In2Ge2S7 (space group C2/m) by vdW-DF-cx => cell volume per atom 24.8 Å³ per atom
MgRuSn (space group Pmmm, #47) by PET-OMat-S (machine-learned potential) => cell volume per atom 20.8 Å³ per atom
Mo3Sb (space group Pm-3n) by PET-OMat-S (machine-learned potential) => wavenumber of the lowest-lying optical phonon at the Brillouin zone centre (negative if imaginary) 110.7 cm⁻¹
Mg₂AlGa₃O₈ (space group Cm, #8) by GGA-PBEsol => Hill-averaged shear modulus GH 95.32 GPa, aggregate Young's modulus Y (VRH) 245.7 GPa, frequency of the highest optical mode at Γ in the computed cell 726.8 cm⁻¹, MgAl₂O₄–MgGa₂O₄ mixing energy (Cmcm endmembers as reference) 5.082 meV/atom, ν (Hill average) 0.289, isotropic aggregate VP 7.774 km/s
pseudocubic Si₃P₄ (space group P-43m, #215) by r²SCAN => electron band mass 0.38 mₑ
TaNb₄ (space group I4/mmm, #139) by rev-vdW-DF2 => cell volume per atom 17.9 Å³ per atom
HfTa2W3 (space group P-3m1) by GGA-PBEsol => D(E) averaged from about 0.2 eV below to about 0.2 eV above EF 0.976 states/eV per atom, Hill-averaged shear modulus GH 70.20 GPa, aggregate Young's modulus Y (VRH) 191.6 GPa, elastic constant C11 325.1 GPa, elastic constant C12 186.3 GPa, elastic constant C13 191.8 GPa
Ni6SiSb (space group P4/mmm) by PET-OMat-S (machine-learned potential) => Hill-averaged shear modulus GH 80.27 GPa, aggregate Young's modulus Y (VRH) 210.3 GPa, elastic constant C11 270.2 GPa, elastic constant C12 139.4 GPa, elastic constant C13 143.9 GPa, elastic constant C33 263.7 GPa
NbRhSb (space group F-43m, #216) by r²SCAN => B0 167 GPa
Mg3TeS2 (space group Cmc21) by GGA-PBEsol => mean clamped-ion dielectric constant 4.796, directionally averaged lattice thermal conductivity κL at 300 K 6.036 W m⁻¹ K⁻¹, average lattice thermal conductivity of the isotopically pure crystal at 300 K 6.215 W m⁻¹ K⁻¹, long-wavelength index of refraction (isotropic average) 2.190
Sc₂NiAl (space group P4/mmm, #123) by MACE-MPA-0 (machine-learned potential) => wavenumber of the lowest-lying optical phonon at the Brillouin zone centre (negative if imaginary) 99.91 cm⁻¹
Mo₈CrW (space group P-1, #2) by r²SCAN-L (remark: doubtful: it includes the strain energy of another functional's geometry) => Mo₄Cr–Mo₄W mixing energy (I4/m endmembers as reference) 7.157 meV/atom
NiAs-type BaO, +2.4% uniaxial strain along [1-100] by rigid-ion Morse (force field) => strain energy Es 2.064 meV/atom, applied uniaxial stress (σ > 0 for tension) 1.363 GPa
Ca₃Ag₂Cu (space group Cmmm, #65) by r²SCAN => ρ(300 K) 13.1 μΩ-cm
Sr₂Li₂CoO₂S₂ (space group I4/mmm, #139) by PBEsol+SOC => D(E) averaged from about 0.2 eV below to about 0.2 eV above EF 0.317 states/eV per atom, largest on-site spin moment 1.639 μ_B, magnitude of the largest atomic orbital magnetic moment 0.082 μ_B
LiAgGa2S4 (space group I-42m) by WC => wavenumber of the lowest-lying optical phonon at the Brillouin zone centre (negative if imaginary) 58.99 cm⁻¹
LiAgCdSiSe₃Te (space group P1, #1) by optB88-vdW (remark: doubtful: it includes the strain energy of another functional's geometry) => Ag₂CdSiSe₃Te–Li₂CdSiSe₃Te mixing energy (Cm endmembers as reference) -2.257 meV/atom
ReB2-type OsB₂ by PET-OMAD-S (machine-learned potential) => elastic constant C44 195.3 GPa, ν (Hill average) 0.264, isotropic aggregate VP 6.367 km/s, speed of sound (shear waves, polycrystal) 3.606 km/s, Debye temperature derived from elastic moduli 575.2 K [expt.: OsB2 (orthorhombic, Pmmn): Debye temperature = 550 K (ceramic, calorimetric, heat capacity)]
Ta₂TiMoSi₄ (space group Pmm2, #25) by r²SCAN+SOC => D(E) averaged from about 0.2 eV below to about 0.2 eV above EF 0.421 states/eV per atom
SrSn₂Se₃ (space group P-3m1, #164) by r²SCAN => calculated Eg^dir 0.647 eV
Cd₃Zn₃SeTe₅ (space group P3m1, #156), at 2 GPa by HSE => calculated band gap Eg 1.20 eV
Cd₂Sn₂AsSb₃ (space group C2, #5), +1.5% uniaxial strain along [100] by SevenNet-l3i5 (machine-learned potential) => strain energy Es 0.653 meV/atom, applied uniaxial stress (σ > 0 for tension) 0.408 GPa
Y3PtZn3Si2 (space group P-62m) by PET-OMat-S (machine-learned potential) => wavenumber of the lowest-lying optical phonon at the Brillouin zone centre (negative if imaginary) 100.7 cm⁻¹
Au3Ag4 (space group Immm), +3.6% uniaxial strain along [010] by MACE-MPA-0 (machine-learned potential) => strain energy Es 3.499 meV/atom, applied uniaxial stress (σ > 0 for tension) 1.813 GPa